half-Heusler ZrIrAs (F-43m)
functional: DFT (r2SCAN)
formation energy: -1.06 eV per atom

Co2O(PO4) (C2/c)
functional: r²SCAN+rVV10
formation energy: -1.81 eV per atom

MoKF4 (C2/c, #15)
functional: DFT (r2SCAN)
formation energy: -2.77 eV per atom

Ti3PO2 (Cmcm, #63)
functional: DFT (PBE)
formation energy: -1.99 eV per atom

FeCoF6 (P21/c, #14)
functional: DFT (r2SCAN)
formation energy: -2.39 eV per atom

K4Se3 (R-3m)
functional: r²SCAN+rVV10
formation energy: -1.16 eV per atom

h-Fe3O4 (Cmcm, #63)
functional: DFT (r2SCAN)
formation energy: -1.53 eV per atom
measured: Fe3O4 (magnetite, Fd-3m): formation enthalpy = -1118 kJ/mol (298 K)

Sn2OTe (P21/m, #11)
functional: r²SCAN+rVV10
formation energy: -0.74 eV per atom

Na2ZnAc2S5 (P3m1)
functional: r²SCAN+rVV10
formation energy: -1.79 eV per atom

CeTa4B4C (Immm)
functional: DFT (PBE)
formation energy: -0.52 eV per atom

Cr5RuB4 (P4/m)
functional: DFT (PBE)
formation energy: -0.38 eV per atom

MoWI2Br4 (Pmma, #51)
functional: r²SCAN+U
formation energy: -0.62 eV per atom

Zr3PdPt2Sn3 (P3m1)
functional: DFT (PBE)
formation energy: -0.94 eV per atom

BaF2 (P63/mmc, #194)
functional: hybrid DFT (HSE06)
formation energy: -3.91 eV per atom
measured: BaF2 (Fm-3m): formation enthalpy = -1207.1 kJ/mol (298 K)

orthorhombic MnLaO3
functional: DFT (PBE)
formation energy: -2.61 eV per atom
measured: formation enthalpy = -1425 kJ/mol (298.15 K, experimental standard enthalpy)

ScTlS2 (P63/mmc, #194)
functional: hybrid DFT (HSE06)
formation energy: -1.50 eV per atom